Crystal & Symmetry & System & Theory & Remark & Result & experiment \\
\hline
C$_{16}$H$_{10}$O$_{4}$S$_{10}$ & P$\bar{1}$, #2 & under an applied pressure of 2 GPa & r2SCAN+D3(BJ) & - & longest C–X distance (X = first-shell neighbor) 1.490 angstrom; ΔV/V -10.62 % & - \\
SrMnIn$_{3}$ & Pm$\bar{3}$m, #221 & +2% strain along the [001] axis, no transverse cell relaxation & r²SCAN & - & largest on-site spin moment 3.253 μB; total energy per atom referenced to zero strain 3.993 meV per atom; σ (uniaxial, tension positive) 2.265 GPa & - \\
MnPt2Al4 & R-3m & - & PBEsol & - & DOS within ~0.2 eV of E$_{F}$ 0.674 states/eV per atom; spin polarisation of the electronic states near the Fermi level -76.01 %; largest on-site spin moment 2.075 μB; orbital moment of the most magnetic element 0.062 μB & - \\
C$_{22}$H$_{24}$S$_{2}$ & P$\bar{1}$, #2 & under an applied pressure of 1.5 GPa & HSE06+D3 & - & V/N 8.4 A^3/atom & C22H24S2 (P-1) at ambient pressure: volume = 9.79 Å³/atom (300 K, diffraction) \\
Fe$_{4}$CoPb$_{2}$ & R$\bar{3}$m, #166 & - & MACE-MPA-0 (machine-learned potential) & without LO-TO splitting & maximum zone-center phonon frequency (no LO-TO splitting) 207 1/cm & - \\
SrRuTeO$_{6}$ & P312, #149 & - & SevenNet-l3i5 (machine-learned potential) & - & Voigt–Reuss–Hill shear modulus 33.62 GPa; E$_{Hill}$ 89.40 GPa; second-order elastic constant C$_{11}$ 166.8 GPa; second-order elastic constant C$_{12}$ 96.46 GPa; second-order elastic constant C$_{13}$ 52.65 GPa; second-order elastic constant C$_{33}$ 99.39 GPa & - \\
LaLuO$_{3}$ & P3m1, #156 & under uniaxial strain of -0.75% in the [11$\bar{2}$0] direction & AM05 & doubtful & conduction-band effective mass 1.10 mₑ & - \\
Ta$_{4}$Rh & I4/m, #87 & (001) plane strained biaxially by -1.5% & r²SCAN & - & V/N 16.9 A^3/atom & - \\
Ba$_{2}$ZnS$_{3}$ & Pnma, #62 & +1.6% biaxial strain in (001), no Poisson relaxation & r²SCAN & - & conduction-band effective mass 0.59 mₑ & - \\
PtCuAl6 & P-6m2 & - & PBEsol & - & DOS within ~0.2 eV of E$_{F}$ 0.437 states/eV per atom & - \\
Ta$_{2}$HfC & P6$_{3}$/mmc, #194 & under an applied pressure of 15 GPa & PBEsol & - & V/N 14.6 A^3/atom & - \\
IrCuN$_{4}$ & Cmmm, #65 & - & N12 & - & DOS within ~0.2 eV of E$_{F}$ 0.699 states/eV per atom & - \\
ZrPt$_{2}$S$_{2}$Se$_{4}$ & P3m1, #156 & - & HSE06+D3(BJ) & doubtful: it includes the strain energy of another functional's geometry & enthalpy of formation -0.86 eV atom⁻¹ & - \\
Co10CuPd & Cm & - & r²SCAN & - & DOS within ~0.4 eV of E$_{F}$ 0.794 states/eV per atom; spin polarisation of the electronic states near the Fermi level -68.79 %; largest on-site spin moment 1.892 μB & - \\
Mo$_{2}$RhNi & P4/mmm, #123 & - & r2SCAN+rVV10 & - & enthalpy of formation -0.04 eV atom⁻¹ & - \\
Mg3GaN3 & P63/mmc & - & HSE06 & - & conduction-band effective mass 0.23 mₑ & - \\
Li$_{3}$AcAs$_{2}$ & P$\bar{3}$m1, #164 & - & r2SCAN+SOC & - & conduction-band effective mass 0.33 mₑ & - \\
MgScHf & I4mm, #107 & - & PBEsol & - & softest optical mode frequency at q = 0 (negative if unstable) 166.3 1/cm & - \\
ordered CuInS$_{1.5}$Te$_{0.5}$ & C2, #5 & under an applied pressure of 1 GPa & HSE06 & - & V/N 23.2 A^3/atom & - \\
Pt$_{3}$Pd$_{2}$In & Fddd, #70 & - & MACE-MPA-0 (machine-learned potential) & - & V/N 16.2 A^3/atom & - \\
ordered SnTaTe$_{0.25}$Se$_{0.75}$ & I4mm, #107 & - & r2SCAN+D3(BJ) & - & DOS within ~0.4 eV of E$_{F}$ 0.399 states/eV per atom & - \\
Sn$_{7}$SSe$_{4}$Te$_{2}$ & R$\bar{3}$m, #166 & - & MACE-MPA-0 (machine-learned potential) & without LO-TO splitting & maximum zone-center phonon frequency (no LO-TO splitting) 191 1/cm & - \\
C$_{8}$H$_{26}$Al$_{2}$N$_{4}$ & P$\bar{1}$, #2 & - & HSE06+D3 & - & unit-cell edge length a 6.066 angstrom; b 6.828 angstrom; unit-cell parameter c 8.564 angstrom; crystal density 1.166 g/cm3; average nearest-neighbor distance ⟨d$_{NN}$⟩ 1.180 angstrom; shortest C nearest-neighbour distance 1.090 angstrom & - \\
ZrRuCoIn & F$\bar{4}$3m, #216 & - & r²SCAN & - & V/N 16.0 A^3/atom & - \\
Ca$_{4}$CoSe$_{5}$ & R$\bar{3}$m, #166 & - & PBEsol & - & magnetic moment per atom 0.10 μ_B/atom & - \\
TaPt4S7Se3 & P3m1 & - & r2SCAN+D3(BJ) & - & V/N 19.8 A^3/atom & - \\
Na$_{2}$HgGeS$_{4}$ & I$\bar{4}$2m, #121 & - & PET-OMAD-S+D3(BJ) (machine-learned potential) & - & V/N 24.0 A^3/atom & - \\
3C-SiC & F$\bar{4}$3m, #216 & (111) plane strained biaxially by -1% & PBEsol & - & static k value 10.3 & unstrained SiC (3C, F-43m): static permittivity = 9.7 (298 K) \\
MnNi$_{7}$ & P4/mmm, #123 & - & MACE-MPA-0 (machine-learned potential) & - & Debye temperature from elastic wave velocities 494.3 K & - \\
K2ZnSnSe4 & I-42m & - & AM05 & - & V/N 27.0 A^3/atom & - \\
Hf3TiP4 & P-3m1 & - & LAK & doubtful: it includes the strain energy of another functional's geometry & ΔE vs. P3m1 order 2.876 meV per atom & - \\
TiMoCo$_{3}$Pt$_{3}$ & P$\bar{4}$m2, #115 & - & EAM (force field) & - & bulk modulus 214 GPa & - \\